Calculated properties

WSi2 (Fm-3m); LAK; calculated bandgap energy: 0.00 eV [measured: WSi2 (hexagonal, P6222): band gap = 0.4 eV (film, resistivity vs temperature)]
InGaP2 (P-4m2); PBEsol; conduction-band effective mass: 0.08 m_0 [measured: InGaP2 (alloy, F-43m): electron mass = 0.092 m_e (film, optically detected cyclotron resonance)]
LuCr2Co2B (Cmm2); PBE; highest spin magnetic moment among all atomic sites: 0.080 μB
rhombohedral La₅O₉Y (#146); SevenNet-l3i5+D3(BJ) (machine-learned potential); volume per atom: 15.8 Å^3/atom
TiMoN2 (P-6m2); PBE (remark: doubtful: it includes the strain energy of another functional's geometry); ΔHf: -0.93 eV atom⁻¹
CdMgTe2 (P3m1); LDA; calculated direct gap Eg,dir: 1.258 eV
ZrTiS2Se2 (Pm), +1.2% biaxial strain in the (100) plane; PBE+D3(BJ) (remark: doubtful); average DOS within approximately ±0.2 eV of the Fermi level: 0.108 states/eV per atom
rhombohedral potassium lutetium tetrafluoride (#166); PBE (remark: without LO-TO splitting); maximum zone-center phonon frequency (no LO-TO splitting): 451 cm⁻¹
cubic Al₂Mg (#227), +1.5% biaxial strain in the (001) plane; PBEsol (remark: without LO-TO splitting); maximum zone-center phonon frequency (no LO-TO splitting): 429 cm⁻¹
TaNbC2 (P-6m2), +0.75% biaxial strain in the (0001) plane; PBE; out-of-plane strain ε⊥ for the (0001) orientation: -0.282 %
hexagonal AgAuIn₂Ni₂ (#187); PBEsol (remark: doubtful); average DOS within approximately ±0.2 eV of the Fermi level: 0.538 states/eV per atom
orthorhombic Pb₅SSe₄ (#71), +3.6% uniaxial strain along [001]; r²SCAN; mh* (harmonic average over directions): 0.145 m_0; strain energy: 6.689 meV atom⁻¹; uniaxial stress (tension positive): 2.087 GPa
hexagonal Co₆Ge₅HfSi (#183); PBEsol; ΔHf: -0.43 eV atom⁻¹
cubic perovskite CsF₃Hg, +1% biaxial strain in the (001) plane; HSE06+D3(BJ); calculated bandgap energy: 2.41 eV
hexagonal Co₆Ge₃Si₃Zr (#187), -0.8% uniaxial strain along [1-100]; AM05; average DOS within approximately ±0.4 eV of the Fermi level: 0.697 states/eV per atom
PbGe2SnTe5 (P3m1), P3m1 order with 10% unlike pairs; PET-MAD-S 1.6 (machine-learned potential) (remark: doubtful: it includes the strain energy of another functional's geometry); E − E(P3m1 order, 20% unlike pairs): 9.593 meV atom⁻¹
hexagonal Mo₃N₄W (#187); PBEsol; lowest zone-center optical phonon frequency (negative if imaginary): 112.3 cm⁻¹
trigonal Se₅Te₃Ti₃W (#156), at 2 GPa; rVV10; average DOS within approximately ±0.4 eV of the Fermi level: 0.565 states/eV per atom
tetragonal GaLiP₂Sr (#119); PET-OMat-S (machine-learned potential); lowest zone-center optical phonon frequency (negative if imaginary): 76.12 cm⁻¹
orthorhombic Mo₂NbSe₈W (#25); r²SCAN (remark: doubtful: it includes the strain energy of another functional's geometry); ΔHf: -0.73 eV atom⁻¹
trigonal AlCu₂GaO₄ (#164); PBE; c33: 485.9 GPa; c44: 33.79 GPa; Poisson's ratio (Hill): 0.313; longitudinal acoustic velocity (polycrystalline average): 6.725 km s⁻¹; transverse acoustic velocity vT in polycrystalline form: 3.508 km s⁻¹; ΘD (elastic): 528.0 K
tetragonal I₂K₂Na₂O (#139), +2.4% biaxial strain in the (001) plane; PBEsol; out-of-plane strain ε⊥ for the (001) orientation: -1.247 %
vacancy-ordered double perovskite cesium hexachloroplatinate, +0.75% biaxial strain in the (001) plane; PBEsol; conduction-band effective mass: 0.84 m_0
wurtzite SiGe (P63mc); revPBE; relative energy vs. the P3m1 polymorph: 8.52 meV atom⁻¹